{"compound": "CaAuAl", "space_group": "P6̄2m", "system": "on the lattice of CaCuAl", "method": "PBEsol", "density of states within about 0.2 eV of the Fermi energy [states/eV per atom]": 0.569}
{"compound": "CoNi₂Cu", "space_group": "P4/mmm", "method": "SevenNet-0 (machine-learned potential)", "volume per atom [A^3/atom]": 11.3}
{"compound": "Hf₅NbPd₂", "space_group": "I4/mmm", "method": "r2SCAN", "volume per atom [A^3/atom]": 19.4}
{"compound": "Pb2CdO2I2", "space_group": "C2/m", "method": "HSE06", "computed E_g [eV]": 3.03}
{"compound": "HfGe₃O₈", "space_group": "Cmmm", "method": "HSE06", "computed minimum vertical band gap [eV]": 3.864}
{"compound": "BaPtZn₂Si", "space_group": "I4mm", "method": "SCAN", "density of states within about 0.2 eV of the Fermi energy [states/eV per atom]": 0.374}
{"compound": "HfTaWMo", "space_group": "Pm", "method": "r2SCAN+rVV10", "density of states within about 0.2 eV of the Fermi energy [states/eV per atom]": 0.913, "Fermi-surface average of v_F [10⁵ m/s]": 4.460}
{"compound": "YN", "space_group": "P63/mmc", "method": "r2SCAN0", "computed minimum vertical band gap [eV]": 2.972, "experimental value": "YN (Fm-3m): smallest direct gap 1.45 eV (powder, optical absorption edge)"}